Formula	Symmetry	System	Theory	Volume [Å³/atom]	lab value
tetragonal Hf1 O5 W1	I4mm	-	PBE	19.1	-
omega-Ta	P6/mmm	-	PET-OMat-S (machine-learned potential)	18.7	Ta (P-421m): volume 18.44 Å³/atom (295 K, diffraction)
10H-SiC	P3m1	-	PBE	10.5	volume 10.34 Å³/atom (diffraction)
trigonal Cd7 S8 Zn1	P3m1	(11$\bar{2}$0) in-plane biaxial strain of +0.8%	PET-OMat-S (machine-learned potential)	25.6	-
trigonal C3 Ge3 Pb1 Si5	P3m1	P = 16 GPa	rev-vdW-DF2	13.9	-
Si-III	-	-	Tersoff (force field)	18.3	volume 18.26 Å³/atom (diffraction)
cubic Li$_3$Bi	-	-2.25% axial strain in the [111] direction	revPBE	19.3	-
orthorhombic O3 Te3 W2	Cmm2	P = 4 GPa	r²SCAN	24.3	-
Ag4VF7	Cm	-	PBE+U	19.1	-
hexagonal S2 W1	P6$_3$/mmc	-	PET-OMat-S+D3(BJ) (machine-learned potential)	17.6	volume 17.68 Å³/atom (diffraction)
BiSbSeTe2	Cm	-2% biaxial strain in the (001) plane	PET-MAD-S 1.6+D3(BJ) (machine-learned potential)	31.2	-
MnP-type NiSi	-	-	MACE-MPA-0 (machine-learned potential)	12.1	volume 12.10 Å³/atom (diffraction)